{"compound": "PdAuMg", "space_group": "I4mm", "method": "hybrid DFT (HSE06)", "calculated energy gap [eV]": 0.00}
{"compound": "monoclinic Y2O3", "space_group": "C2/m", "system": "+2.25% uniaxial strain along [100], other dimensions held", "method": "DFT-LDA", "calculated energy gap [eV]": 3.90, "measured": "unstrained Y2O3 (Ia-3): band gap = 5.6 eV (approximate)"}
{"compound": "ringwoodite (magnesium orthosilicate)", "system": "+1% biaxial strain in the (110) plane", "method": "hybrid DFT (HSE06)", "calculated energy gap [eV]": 6.75, "measured": "unstrained Mg2SiO4 (Pnma): optical gap = 8.4 eV (optical absorption and reflectivity)"}
{"compound": "BeTe (beryllium telluride)", "space_group": "F-43m", "system": "-1% uniaxial strain along [001]", "method": "DFT (r2SCAN)", "calculated energy gap [eV]": 2.26, "measured": "unstrained BeTe (F-43m): band gap = 2.8 eV (indirect)"}